Computed values

Cd4SnS3Te2 in I4mm; TPSS; density of states N(E) averaged over approximately E_F ± 0.2 eV 0.169 states/eV per atom
Cd4S3Se in Pmm2, No. 25, ε_biax = +0.8% in the (001) plane; Stillinger-Weber (force field); cell volume per atom 25.8 Å^3/atom
Al2AsSb in P3m1, No. 156, ε_biax = -2% in the (0001) plane; DFT (PBEsol); lowest optical phonon frequency at Γ (imaginary shown as negative) 32.83 cm-1
holmium nickel boride (HoNi4B) in P6/mmm, No. 191; DFT (PBE); a-axis length 4.950 Å; lattice constant c 6.939 Å; vs observed: a = 4.967, c = 6.937 Å (295 K, powder XRD)